Calculated properties

We ran DFT (PBE) on anatase HfO$_{2}$ in I4$_{1}$/amd (remark: without LO-TO splitting) and found that its highest phonon wavenumber at q = 0 (without LO–TO splitting) is 639 cm⁻¹. When HfO2 (monoclinic, P21/c) is measured, the highest zone-centre phonon is 774 cm⁻¹ (highest Raman-active mode, Raman spectroscopy).
We ran DFT (PBE) on TaO$_{2}$F in P4/mmm (remark: without LO-TO splitting) and found that its highest phonon wavenumber at q = 0 (without LO–TO splitting) is 513 cm⁻¹.
When monoclinic NiP$_{2}$ (under biaxial strain of +1.6% in the (100) plane) is calculated with MACE-MPA-0+D3(BJ) (machine-learned potential) (remark: without LO-TO splitting), the highest phonon wavenumber at q = 0 (without LO–TO splitting) is 364 cm⁻¹.
We ran DFT (PBE) on Li$_{2}$RhGa in F$\bar{4}$3m (using the Li$_{2}$AuGa cell parameters) (remark: without LO-TO splitting) and found that its highest phonon wavenumber at q = 0 (without LO–TO splitting) is 369 cm⁻¹.
When Cd$_{2}$HgSSe$_{2}$ in I$\bar{4}$m2 is calculated with revPBE+D3(BJ) (remark: without LO-TO splitting), the highest phonon wavenumber at q = 0 (without LO–TO splitting) is 258 cm⁻¹.
When IrCo3GeSi3 in R3 (at 5 GPa) is calculated with DFT (PBE) (remark: without LO-TO splitting), the highest phonon wavenumber at q = 0 (without LO–TO splitting) is 406 cm⁻¹.
We ran Tersoff (force field) on wurtzite SiGe in P63mc (+2% uniaxial strain along [1-100], other dimensions held) (remark: without LO-TO splitting) and found that its highest phonon wavenumber at q = 0 (without LO–TO splitting) is 439 cm⁻¹. When Si0.5Ge0.5 (diamond-type random alloy, Fd-3m) is measured, the highest zone-centre phonon is 490 cm⁻¹ (film, 300 K, Raman scattering).
We ran MACE-MPA-0 (machine-learned potential) on ordered In$_{1.5}$Ga$_{0.5}$S$_{3}$ in R3 (remark: without LO-TO splitting) and found that its highest phonon wavenumber at q = 0 (without LO–TO splitting) is 317 cm⁻¹.
We ran PET-OMAD-S (machine-learned potential) on WMo$_{3}$Ir$_{2}$Pt$_{2}$ in Pmm2 (remark: without LO-TO splitting) and found that its highest phonon wavenumber at q = 0 (without LO–TO splitting) is 241 cm⁻¹.
When Ga in Cmce (under an applied pressure of 8 GPa) is calculated with PET-OMat-S (machine-learned potential) (remark: without LO-TO splitting), the highest phonon wavenumber at q = 0 (without LO–TO splitting) is 273 cm⁻¹. In experiments on Ga (Cmce) at ambient pressure, the highest zone-centre phonon is 246 cm⁻¹ (Raman scattering).
When Al$_{4}$Te$_{2}$SeS in P3m1 is calculated with PBE+D3(BJ) (remark: without LO-TO splitting), the highest phonon wavenumber at q = 0 (without LO–TO splitting) is 456 cm⁻¹.
When beta-TeO$_{3}$ (-4.5% biaxial (0001) strain at constant perpendicular cell length) is calculated with DFT (PBEsol) (remark: without LO-TO splitting), the highest phonon wavenumber at q = 0 (without LO–TO splitting) is 837 cm⁻¹.
When rutile-type WO$_{2}$ is calculated with DFT (r2SCAN) (remark: without LO-TO splitting), the highest phonon wavenumber at q = 0 (without LO–TO splitting) is 727 cm⁻¹.
We ran DFT (LDA) on GeO2 in I41/amd (remark: without LO-TO splitting) and found that its highest phonon wavenumber at q = 0 (without LO–TO splitting) is 819 cm⁻¹. As measured, GeO2 (rutile-type, P42/mnm) has a highest zone-centre phonon of 873 cm⁻¹ (300 K, micro-Raman spectroscopy).
When ZnAlPS in R3m is calculated with DFT (PBEsol) (remark: without LO-TO splitting), the highest phonon wavenumber at q = 0 (without LO–TO splitting) is 453 cm⁻¹.
When Cu3Au-type MnNi$_{3}$ is calculated with DFT (PBE) (remark: without LO-TO splitting), the highest phonon wavenumber at q = 0 (without LO–TO splitting) is 282 cm⁻¹.